| Crystal | Space group | System | Theory | Volume [Å³ per atom] | measured |
|---|---|---|---|---|---|
| C2 Ge1 P1 Zr4 | P-6m2, #187 | - | r2SCAN | 16.2 | - |
| InAl2P3 | Imm2 | - | SevenNet-0 (machine-learned potential) | 22.5 | - |
| PtSn4 | Ccce | - | HSE06 | 23.6 | volume 23.39 Å³/atom (diffraction) |
| Al1 Rh2 Zn1 | P4/mmm, #123 | - | PBEsol | 13.1 | - |
| Al2 O6 Sr3 | I4/mmm, #139 | P = 6 GPa | PET-MAD-S 1.6 (machine-learned potential) | 12.3 | - |
| K2 Mg2 Sn1 Te4 | C2/m, #12 | - | r2SCAN | 35.0 | - |
| Pt1 S1 | P42/m, #84 | +1.5% isotropic strain within the (001) plane | PBEsol | 17.1 | unstrained Pt1 S1 (P42/mmc): volume 18.36 Å³/atom (diffraction) |
| Ag1 As1 O4 Zn1 | I-4, #82 | - | r2SCAN | 14.6 | - |
| Cd1 Pb6 S7 | I4/mmm, #139 | - | PBEsol | 25.0 | - |
| PdF4 | Fdd2 | +2.4% biaxial strain in the (001) plane | MACE-MPA-0+D3(BJ) (machine-learned potential) | 13.7 | unstrained PdF4 (Fdd2): volume 12.57 Å³/atom (diffraction) |
| CdZn2S3 | Cmc21 | - | r²SCAN+rVV10 | 21.1 | - |
| Hf1 Li1 N1 O1 | Pmmn, #59 | - | PBEsol | 10.5 | - |